First-principles data

At the MACE-MPA-0 (machine-learned potential) level, GeSn2N4 (P21/m) (-1% uniaxial strain along [001]) shows a mean atomic volume of 15 Å3/atom.
According to DFT (PBE), HfS4Sn (Pmmn) has a mean atomic volume of 26 Å3/atom.
At the DFT (PBE) level, InN2Sc (Pna2_1) shows a mean atomic volume of 15 Å3/atom.
When Au2Th (P6/mmm) is measured, the volume is 22.25 Å³/atom (diffraction). At the DFT (PBEsol) level, Au2Th (P6/mmm) shows a mean atomic volume of 22 Å3/atom.
At the rev-vdW-DF2 level, MoSeTe (Pmmn) shows a mean atomic volume of 23 Å3/atom.
According to PBE+U, KLi6VO6 (R-3m) has a mean atomic volume of 10 Å3/atom.
At the PET-OMAD-S (machine-learned potential) level, MgO6Zn5 (P3m1) (-1.5% biaxial strain in the (10-10) plane) shows a mean atomic volume of 12 Å3/atom.
According to MACE-MPA-0 (machine-learned potential), GeS2Sn (Cm) (-1.5% biaxial strain in the (001) plane) has a mean atomic volume of 23 Å3/atom.